Calculated properties

Within HSE, EuInCl3 in Cmcm is found to have a computed Eg (direct) of 2.32 eV. Y2ZnSe4 in P63mc was studied in HSE, where its computed Eg (direct) equals 1.78 eV and its computed Eg^SOC equals 1.63 eV. Experiment gives LaGaO3 (Pnma) a band gap of 4.4 eV. orthorhombic LaGaO3 in Pnma was studied in HSE, where its computed Eg (direct) equals 5.57 eV. In the lab, Lu2SiO5 (C2/c) shows an optical gap of 6.6 eV (8 K). Within HSE, X2-Lu2SiO5 in C2/c is found to have a computed Eg (direct) of 6.32 eV. In experiments on B2O3 (Cmc21), the density is 3.11 g/cm³ (B2O3-II). β-diboron trioxide was studied in PBE0, where its computed Eg (direct) equals 11.65 eV and its D_calc equals 3.11 g/cc. Within HSE, LaBiAl2O6 in R3 is found to have a computed Eg (direct) of 4.82 eV, a D_calc of 7.59 g/cc and an energy relative to competing phases of 45 meV/atom. Within HSE, MgAl2GeP4 in I-42m is found to have a computed Eg (direct) of 2.33 eV and a computed Eg^SOC of 2.16 eV. K3Mn2H2Cl5 in Immm was studied in r²SCANh, where its computed Eg (direct) equals 4.20 eV, its D_calc equals 2.58 g/cc and its energy relative to competing phases equals 37 meV/atom. LaNb3O6 in P-62m was studied in HSE, where its computed Eg (direct) equals 2.23 eV. BaNbF7 in Pa-3 was studied in HSE, where its computed Eg (direct) equals 7.14 eV. Within HSE, RuO4 (ruthenium tetraoxide) in I-43m is found to have a computed Eg (direct) of 3.50 eV. Cs4TiO4 (cesium orthotitanate) in P42/nmc was studied in HSE, where its computed Eg (direct) equals 4.82 eV and its computed Eg^SOC equals 4.75 eV. Li5InO4 in Pmmn was studied in HSE, where its computed Eg (direct) equals 4.35 eV, its D_calc equals 3.35 g/cc and its energy relative to competing phases equals 66 meV/atom. Within HSE, BaAgO2 in Pnma is found to have a computed Eg (direct) of 1.28 eV. Tb3AsSe3 in I4132 was studied in HSE (remark: 4f levels left out), where its computed Eg (direct) equals 0.98 eV and its computed Eg^SOC equals 0.84 eV. Within r²SCAN, monoclinic aluminum orthoniobate in C2/m is found to have a computed Eg (direct) of 4.27 eV. CuBe2GaTe4 in I-4 was studied in HSE, where its computed Eg (direct) equals 1.82 eV, its computed Eg^SOC equals 1.36 eV, its D_calc equals 5.54 g/cc and its energy relative to competing phases equals 14 meV/atom. AgBiMnTeO6 in P21 was studied in HSE, where its computed Eg (direct) equals 3.32 eV, its computed Eg^SOC equals 3.07 eV, its D_calc equals 7.73 g/cc and its energy relative to competing phases equals 90 meV/atom. Within r²SCAN+U, CsCoSiO4 in Pna21 is found to have a computed Eg (direct) of 1.60 eV. Within HSE, LiSr2SbTe in P63/mmc is found to have a computed Eg (direct) of 2.48 eV and a computed Eg^SOC of 1.46 eV. Within HSE, Zn4PtO5 in P42/mmc is found to have a computed Eg (direct) of 1.52 eV and a computed Eg^SOC of 0.36 eV. LiGaAl2O2N2 in P-4m2 was studied in HSE, where its computed Eg (direct) equals 4.78 eV, its computed Eg^SOC equals 4.78 eV, its D_calc equals 3.81 g/cc and its energy relative to competing phases equals 46 meV/atom. Cs6ScSb3 in P21/m was studied in r²SCAN+rVV10, where its computed Eg (direct) equals 0.72 eV. Ba3SrTe4 in Pm-3m was studied in HSE06+D3, where its computed Eg (direct) equals 2.22 eV, its computed Eg^SOC equals 1.92 eV, its D_calc equals 5.26 g/cc and its energy relative to competing phases equals 18 meV/atom.